Simulation summary

HISS run on Fe7Ir3PdNi3 [P4mm] (remark: doubtful: the run may have ended in a false, metastable or unconverged electronic or spin state) finished: highest spin moment of any atom = 3.478 Bohr magnetons
LDA+U run on Na2FeGeS4 [C2], spins parallel finished: highest spin moment of any atom = 3.308 Bohr magnetons
r2SCAN run on LiLa2FeO6 [R-3], -1% biaxial strain in the (11-20) plane (remark: not the ground state) finished: highest spin moment of any atom = 2.449 Bohr magnetons, strain energy per atom = 1.802 meV/atom, average of the two in-plane principal stresses (tension taken as positive) = -2.658 GPa
r2SCAN run on europium hydride chloride [P4/nmm] finished: highest spin moment of any atom = 6.803 Bohr magnetons
HSE06 run on FeAg2CuO4 [P2/m], +6.75% shear strain between [010] and [001] (remark: doubtful) finished: highest spin moment of any atom = 2.000 Bohr magnetons
r2SCAN run on MgMn4Se2Te3 [I-4m2], spins alternating (100) planes finished: highest spin moment of any atom = 4.390 Bohr magnetons, ΔE vs. FM start = -89.03 meV per Mn atom
HSE06 run on Ba2CaRuSe6 [I4/m], +1.2% biaxial strain in the (001) plane finished: highest spin moment of any atom = 0.007 Bohr magnetons
HSE06 run on ferrous pyrophosphate [P2_1/c] finished: highest spin moment of any atom = 3.406 Bohr magnetons
HSE06 run on Ta2WVTe8 [P3m1], -0.8% biaxial strain in the (0001) plane finished: highest spin moment of any atom = 1.476 Bohr magnetons
EV93 run on HoSCl [Pmmn], +1.5% uniaxial strain along [001] finished: highest spin moment of any atom = 3.775 Bohr magnetons
r2SCAN run on MgMn2Sn2O5 [Cm] (remark: not the ground state) finished: highest spin moment of any atom = 4.454 Bohr magnetons
HSEsol run on plutonium monotelluride [Pm-3m] finished: highest spin moment of any atom = 5.657 Bohr magnetons
HSEsol run on DyHO2 [P2_1/m] finished: highest spin moment of any atom = 4.933 Bohr magnetons; vs lab value: ordered moment = 9.4 μB (monoclinic, for Dy, 4.2 K)
r2SCAN run on alpha-Fe2O3 [R-3c], +2.25% shear strain between [11-20] and [0001] finished: highest spin moment of any atom = 4.182 Bohr magnetons, strain energy per atom = 1.367 meV/atom, tangential stress = 1.829 GPa; vs lab value: unstrained Fe2O3 (α, R-3c): ordered moment = 4.9 μB (for Fe)
r2SCAN run on neptunium trichloride [P6_3/m] finished: highest spin moment of any atom = 3.961 Bohr magnetons
HSE06 run on Mn2FeGaN [P4/mmm] finished: highest spin moment of any atom = 3.789 Bohr magnetons
r2SCAN run on hexagonal triuranium octoxide finished: highest spin moment of any atom = 0.593 Bohr magnetons
r2SCAN run on vanadium tetrafluoride [P2_1/c], spins alternating (001) planes finished: highest spin moment of any atom = 0.967 Bohr magnetons
r2SCAN run on VSn2O6 [P4_2/mnm] (remark: not the ground state) finished: highest spin moment of any atom = 1.004 Bohr magnetons, median optical transition energy = 6.351 eV
BEEF-vdW run on MnI3 [P63/mcm], spins parallel finished: highest spin moment of any atom = 3.887 Bohr magnetons
PBEsol+SOC run on UNi4Sn [F-43m] (remark: doubtful) finished: highest spin moment of any atom = 0.011 Bohr magnetons
PBEsol run on 2H-cuprous chromite, -0.75% biaxial strain in the (0001) plane finished: highest spin moment of any atom = 2.808 Bohr magnetons, MCA energy (positive for easy-axis anisotropy) = 0.005 meV/atom, K_MCA (> 0 for an easy axis) = 0.070 MJ/m³, orbital magnetic moment of the most magnetic element = -0.029 Bohr magnetons, strain energy per atom = 1.040 meV/atom, average of the two in-plane principal stresses (tension taken as positive) = -2.018 GPa; vs lab value: unstrained CuCrO2 (R-3m): ordered moment = 2.8 μB (single crystal, for Cr, 5 K, neutron diffraction)
TM run on MgIrF6 [R-3] finished: highest spin moment of any atom = 0.720 Bohr magnetons
MS-PBEl run on Mn2HfTeO8 [Cmmm] finished: highest spin moment of any atom = 2.938 Bohr magnetons